{"formula": "GaBP2", "sg": "P3m1", "xc": "PBEsol", "bulk modulus [GPa]": 112}
{"formula": "InAlP₂", "sg": "P3m1", "case": "-4.5% equibiaxial strain in (0001), other strain components zero", "xc": "MACE-MPA-0 (machine-learned potential)", "energy relative to the unstrained cell [meV/atom]": 64.60, "mean in-plane stress, positive in tension [GPa]": -10.59}
{"formula": "Ti₃CdC", "sg": "Pm3̄m", "case": "constrained to the Ti₃AlC lattice", "xc": "PBEsol", "density of states within about 0.2 eV of the Fermi level [states/eV per atom]": 0.688}
{"formula": "2H-SiC", "sg": "P63mc", "case": "-2.25% biaxial strain in the (10-10) plane", "xc": "PBEsol", "lattice constant c [Å]": 4.937, "density [g/cm³]": 3.337, "mean distance to the nearest neighbour [Å]": 1.860, "shortest distance from C to its first shell of neighbours [Å]": 1.860, "longest distance from C to its first shell of neighbours [Å]": 1.874, "strain normal to the (10-10) plane [%]": 0.803, "experimental value": "unstrained SiC (2H (wurtzite), P63mc): a = 3.08, c = 5.05 Å; unstrained SiC (2H wurtzite, P63mc): density = 3.2 g/cm³ (single crystal, X-ray density, X-ray diffraction)"}
{"formula": "B32 NaIn", "case": "+2.4% biaxial strain parallel to (001)", "xc": "MACE-MPA-0 (machine-learned potential)", "remark": "without LO-TO splitting", "highest zone-center phonon [cm⁻¹]": 158}
{"formula": "beta-MoB2", "sg": "R-3m", "case": "+1% biaxial strain in the (0001) plane", "xc": "PBE", "density of states within about 0.2 eV of the Fermi level [states/eV per atom]": 0.310}
{"formula": "zinc-blende BeSe", "sg": "F-43m", "case": "-2.4% uniaxial strain along [110]", "xc": "PBEsol", "longitudinal speed of sound in a polycrystal [km/s]": 5.983, "transverse speed of sound in a polycrystal [km/s]": 3.526, "elastic Debye temperature [K]": 455.7}
{"formula": "Mg₂Ni₃N", "sg": "R3̄m", "xc": "PBE", "volume [Å³ per atom]": 11.9}
{"formula": "Na₃Li₅O₄", "sg": "P4̄3m", "xc": "PBEsol", "formation energy [eV per atom]": -1.52}
{"formula": "L21 HfPd₂Al", "xc": "PBEsol", "bulk modulus [GPa]": 174}
{"formula": "Sn₂GeSi", "sg": "P4̄m2", "case": "+2.4% biaxial strain parallel to (001)", "xc": "GFN1-xTB (tight binding)", "energy relative to the unstrained cell [meV/atom]": 7.019, "mean in-plane stress, positive in tension [GPa]": 1.672}
{"formula": "Ti", "sg": "Fm-3m", "xc": "PBE", "volume [Å³ per atom]": 17.4, "experimental value": "Ti (P63/mmc): volume = 17.64 Å³/atom (diffraction)"}
{"formula": "NbMo", "sg": "Cmme", "xc": "vdW-DF", "density of states within about 0.2 eV of the Fermi level [states/eV per atom]": 0.692, "mean Fermi velocity [10⁵ m/s]": 6.124, "shear modulus (Hill average) [GPa]": 73.37, "Young's modulus (Hill average) [GPa]": 196.3, "Poisson's ratio (Hill average)": 0.338, "longitudinal speed of sound in a polycrystal [km/s]": 5.763}
{"formula": "TiNbAl₂", "sg": "I4/mmm", "xc": "PBE", "formation energy [eV per atom]": -0.38}
{"formula": "GeSi₃", "sg": "P3m1", "case": "-3% biaxial strain parallel to (0001)", "xc": "HSE06@PBE", "theoretical band gap [eV]": 0.78}
{"formula": "rock-salt SrS", "sg": "Fm-3m", "case": "+3% shear strain between [001] and [110]", "xc": "PBE+D3", "remark": "doubtful", "electron effective mass [electron masses]": 0.41}